Computed values

[r2SCAN meta-GGA] zinc-blende GaP (F-43m): average volume per atom = 20.3 A^3/atom; vs expt.: volume = 20.24 Å³/atom (diffraction)
[GFN1-xTB (tight binding)] Ge₂SiC (P4̄m2), ε_biax = -2% in the (100) plane: average volume per atom = 17.6 A^3/atom
[PET-OMat-S+D3(BJ) (machine-learned potential)] CdCl2 (R-3m), +2% uniaxial strain along [11-20]: average volume per atom = 25.4 A^3/atom; vs expt.: unstrained CdCl2 (R-3m): volume = 24.94 Å³/atom (diffraction)
[PBE+D3(BJ)] LiICl₂ (R3̄m), pressure: 4.5 GPa: average volume per atom = 24.4 A^3/atom
[GFN1-xTB (tight binding)] 2H-WSe2 (P63/mmc), -1.6% uniaxial strain along [1-100]: average volume per atom = 18.6 A^3/atom; vs expt.: unstrained WSe2 (P63/mmc): volume = 20.15 Å³/atom (diffraction)
[DFT (PBEsol)] Ca2Mn2O5 (Pbam) (remark: not the ground state): average volume per atom = 11.3 A^3/atom
[SevenNet-l3i5 (machine-learned potential)] Cd₄Hg₄Te₇Se (P3m1), ε_biax = +1.6% in the (101̄0) plane: average volume per atom = 36.5 A^3/atom
[r2SCAN meta-GGA] FeB-type YPt, +1.2% [001] uniaxial strain: average volume per atom = 22.2 A^3/atom
[DFT-LDA] Ta₂S₅ (P2/m), pressure: 3 GPa: average volume per atom = 22.3 A^3/atom
[DFT (PBEsol)] Ba₃CdSn₄O₁₂ (Pmm2): average volume per atom = 13.8 A^3/atom
[MACE-MPA-0 (machine-learned potential)] ScGa2AlO6 (R3): average volume per atom = 10.1 A^3/atom
[optB88-vdW] Hf2TaNbN4 (Pmm2): average volume per atom = 11.2 A^3/atom
[Stillinger-Weber (force field)] Cd3HgSTe3 (Pm), +0.5% biaxial strain in the (100) plane: average volume per atom = 31.6 A^3/atom
[MACE-MPA-0+D3(BJ) (machine-learned potential)] ZrGeSi₂O₈ (C2): average volume per atom = 15.3 A^3/atom
[PET-OMAD-S+D3(BJ) (machine-learned potential)] nevskite (BiSe) (P-3m1), +1% biaxial strain in the (0001) plane: average volume per atom = 27.5 A^3/atom; vs expt.: unstrained BiSe (Fm-3m): volume = 26.87 Å³/atom (diffraction)
[DFT (PBEsol)] Sc₂InGaSe₆ (R3): average volume per atom = 23.5 A^3/atom